compound; space group; system; functional; remark; result; experimental value
kotulskite (PdTe); P63/mmc; -; DFT (PBEsol); -; "density of states within about 0.2 eV of the Fermi level 0.488 states/eV per atom; mean Fermi velocity 6.029 10⁵ m/s; Drude plasma energy (mean over directions) 5.972 eV; Drude plasma energy (in the basal plane) 5.444 eV; Drude plasma energy (along c) 6.908 eV; resistivity times mean free path, ρλ (mean over directions) 9.379 10⁻¹⁶ Ω m²"; -
HfTiN2; P4/nmm, no. 129; 2 + 2 superlattice; DFT (PBEsol); -; "density 10.07 g/cm³; mean distance to the nearest neighbour 2.104 Å; lattice constant a 3.099 Å; lattice constant c 8.734 Å; mean distance from Hf to its 6 nearest neighbours 2.204 Å; mean distance from Ti to its 6 nearest neighbours 2.174 Å"; -
antifluorite dirubidium selenide; Fm-3m, no. 225; +1.5% biaxial strain in the (001) plane; MS2; -; volume 44 Å³ per atom; unstrained Rb2Se (Fm-3m): volume 42.97 Å³/atom (diffraction)
silicon(IV) oxide (SiO2); Cc, no. 9; -; DFT (r2SCAN); -; volume 15 Å³ per atom; volume 14.74 Å³/atom (diffraction)
GaAl2PN4; I-42m, no. 121; on the lattice of GaAl2BN4; DFT (PBE); -; density of states within about 0.2 eV of the Fermi level 0.294 states/eV per atom; -
rutile tin(IV) oxide; P42/mnm, no. 136; -; GLLB-SC; -; mean electron effective mass 0.25 electron masses; electron mass 0.24 m_e (rutile)
TiCu; P3m1, no. 156; -; PET-OMAD-S (machine-learned potential); without LO-TO splitting; highest zone-center phonon frequency 251 cm⁻¹; -
NaZnP; F-43m; -; DFT (PBEsol); -; bulk modulus 55 GPa; -
B1 columbium carbide; -; -0.8% biaxial strain in the (001) plane; PET-OMat-S (machine-learned potential); -; "energy relative to the unstrained cell 3.010 meV/atom; mean in-plane stress, positive in tension -5.431 GPa"; -
LiZnP; F-43m; at 3 GPa; DFT (PBEsol); -; "Poisson's ratio (Hill average) 0.211; longitudinal speed of sound in a polycrystal 6.460 km/s; transverse speed of sound in a polycrystal 3.910 km/s; elastic Debye temperature 526.0 K"; -
rhombohedral lanthanum aluminium oxide; R-3c, no. 167; at 4.5 GPa; DFT (PBEsol); -; "lowest optical phonon at the zone centre (negative if imaginary) 28.75 cm⁻¹; mean lattice thermal conductivity at 300 K 9.103 W/(m K); lattice thermal conductivity across the c axis at 300 K 8.405 W/(m K); lattice thermal conductivity along the c axis at 300 K 10.50 W/(m K); mean lattice thermal conductivity at 300 K with a single isotope of each element 9.112 W/(m K)"; LaAlO3 (R-3c) at ambient pressure: thermal conductivity 0.32 W/(cm K) (single crystal, substrate at superconducting YBCO bolometer operating temperature), thermal conductivity 11.5 W/(m K) (295 K, dc heated bar), thermal conductivity 9 W/(m K) (295 K)
RuIrGeV; P4mm; -; DFT (PBEsol); -; elastic Debye temperature 365.3 K; -
carbon (C); R-3m, no. 166; at 3 GPa; hybrid DFT (HSE06); -; computed band gap 0.0 eV; C (diamond, Fd-3m): band gap 5.47 eV (undoped)
cubic BAs; F-43m; +1.5% biaxial strain in the (001) plane; DFT (PBEsol); -; mean electron effective mass 0.30 electron masses; -
cubic trilithium antimonide; -; -0.75% uniaxial strain along [111]; DFT (PBEsol); -; "shear modulus (Hill average) 28.26 GPa; Young's modulus (Hill average) 66.67 GPa; energy relative to the unstrained cell 0.275 meV/atom; uniaxial stress, positive in tension -0.768 GPa; Poisson's ratio (Hill average) 0.180"; -
Mg2STe; P-4m2, no. 115; -; rev-vdW-DF2; -; mean electron effective mass 0.25 electron masses; -
CaAlSiH; P3m1, no. 156; -2% biaxial strain in the (0001) plane; GLLB-SC; -; mean electron effective mass 0.35 electron masses; -
Al2Sn; Fm-3m, no. 225; -; r2SCAN+D3(BJ)-ATM; -; lowest optical phonon at the zone centre (negative if imaginary) 163.5 cm⁻¹; -
Zr2Ir; I4/mcm, no. 140; -; DFT (PBEsol); -; density of states within about 0.4 eV of the Fermi level 1.129 states/eV per atom; -
copper dialuminide (CuAl2); P-3m1, no. 164; -; DFT-LDA; doubtful; mean Fermi velocity 10.67 10⁵ m/s; -
rock-salt MgS; Fm-3m; +2% biaxial strain in the (001) plane; HSE06@PBE; -; computed smallest direct gap 4.668 eV; -
layered lithium cobalt dioxide; -; -; DFT (PBEsol); -; "elastic constant C33 225.6 GPa; elastic constant C44 63.05 GPa; Poisson's ratio (Hill average) 0.259; longitudinal speed of sound in a polycrystal 7.415 km/s; transverse speed of sound in a polycrystal 4.230 km/s; elastic Debye temperature 703.0 K"; Poisson's ratio 0.24 (pulse-echo ultrasound), longitudinal speed of sound 6.96 km/s (roughly, at 95% of full density, by pulse-echo ultrasound, on a textured polycrystal), transverse speed of sound 4.088 km/s (polycrystal, 95% dense, ultrasonic pulse-echo)
CrB-type calcium monosilicide; -; -0.8% biaxial strain in the (001) plane; PET-OMAD-S (machine-learned potential); -; volume 23 Å³ per atom; unstrained CaSi (Cmcm): volume 24.22 Å³/atom (diffraction)
fluorite-type LaH2; Fm-3m; -; DFT (PBE); -; volume 15 Å³ per atom; volume 15.09 Å³/atom (diffraction)
TiHfCP; P3m1, no. 156; -; DFT (r2SCAN); -; computed band gap 0.0 eV; -
cubic rhenium(VI) oxide; -; -1% biaxial strain in the (111) plane; AM05; -; volume 13 Å³ per atom; unstrained ReO3 (Pm-3m): volume 13.02 Å³/atom (diffraction)
dilithium cyanamide (Li2CN2); I4/mmm, no. 139; at 3 GPa; DFT (PBEsol); -; "hole mass (harmonic mean over directions) 1.058 m_e; shear modulus (Hill average) 10.62 GPa; Young's modulus (Hill average) 30.20 GPa; elastic constant C11 71.70 GPa; elastic constant C12 44.77 GPa"; -
B2PSb; P-4m2, no. 115; at 4 GPa; PET-OMat-S (machine-learned potential); -; "mean lattice thermal conductivity at 300 K 215.9 W/(m K); lattice thermal conductivity across the c axis at 300 K 240.4 W/(m K); lattice thermal conductivity along the c axis at 300 K 166.9 W/(m K); mean lattice thermal conductivity at 300 K with a single isotope of each element 279.5 W/(m K)"; -
niobium monoarsenide (NbAs); I41md, no. 109; -; DFT (PBEsol); -; "elastic constant C44 92.55 GPa; Poisson's ratio (Hill average) 0.272; longitudinal speed of sound in a polycrystal 6.129 km/s; transverse speed of sound in a polycrystal 3.428 km/s; elastic Debye temperature 440.5 K"; Debye temperature 450 K (Weyl semimetal phase, single crystal, calorimetric, thermal relaxation calorimetry)
IrCuAl2; P4/mmm, no. 123; -; DFT (r2SCAN); -; "elastic constant C13 151.2 GPa; elastic constant C33 229.0 GPa; elastic constant C44 124.9 GPa; Drude plasma energy (mean over directions) 5.659 eV; Drude plasma energy (in the basal plane) 5.123 eV; Drude plasma energy (along c) 6.600 eV"; -
MgZnO2; P-6m2; +1% uniaxial strain along [1-100]; DFT (PBEsol); without LO-TO splitting; highest zone-center phonon frequency 504 cm⁻¹; -
YNiSb; F-43m; +3% uniaxial strain along [001]; DFT (PBEsol); -; computed band gap 0.2 eV; -